Computed values

According to r2SCAN, Ag2S3 (Fdd2) has a hydrogenic donor ionization energy ED of 145.6 meV, an aB* of a hydrogen-like donor of 5.8 Å and a static permittivity εs in the screened Coulomb potential of a point charge of 8.6.

According to r2SCAN, the (101) facet of CdGa2SiN4 (I-42m) has a γ_surf of 2.2 J/m2.

At the r2SCAN+rVV10 level, Ag6ScF12 (R-3) (remark: the magnetic order is undecided) shows a maximum local moment m_max of 0.32 μB, a net magnetization of 0.13 T and an energy gain of the FM state over the most stable alternative spin configuration of 4 meV per magnetic atom.

According to HSE06, Zn4CrSn3P16O48 (P1) has a calculated band gap of 4.0 eV.

At the rev-vdW-DF2 level, (SF6)7(PF6) (Im-3m) (remark: the magnetic order is undecided) shows a maximum local moment m_max of 0.14 μB, a net magnetization of 0.01 T and an unsigned degree of spin polarisation at EF of 81 %.

At the HSE06+D3 level, KMgP (P4/nmm) shows a calculated smallest valence-to-conduction band separation at the same k-point of 2.96 eV, a theoretical density of 2.25 g/cc and an energy relative to competing phases of -193 meV/atom.

According to the study of a defect in HSE06 (with r2SCAN's lattice and size correction), Br_i in scheelite-type yttrium orthovanadate has a donor level below the CBM (HSE06) of 1.96 eV, a HSE06 defect acceptor level above the VBM of 3.37 eV and a HSE06 energy separation between the deepest defect level and the nearest band edge of 1.96 eV.

According to r2SCAN, Mo3Re2C (P4132) has a modulus of rigidity (G) of 47 GPa and a modulus of elasticity in tension of 136 GPa.

At the r2SCAN, without spin-orbit coupling, averaged at 300 K, over all directions level, InAsO3 (R3m) shows an average hole effective mass of 2.71 m₀.

According to AFQMC on the volume (with the RPA's size correction and r2SCAN's curve), B20 osmium monosilicide has a volume from auxiliary-field quantum Monte Carlo of 13.51 Å^3/atom and a bulk modulus K calculated with AFQMC of 223 GPa. Experimentally, it has a volume of 13.22 Å³/atom (diffraction).

At the r2SCAN level, the (221) facet of ScCoNiSn (F-43m) shows a γ_surf of 1.8 J/m2.

According to r2SCAN+rVV10, Cu9Se8 (R3m) has a K0 of 81 GPa.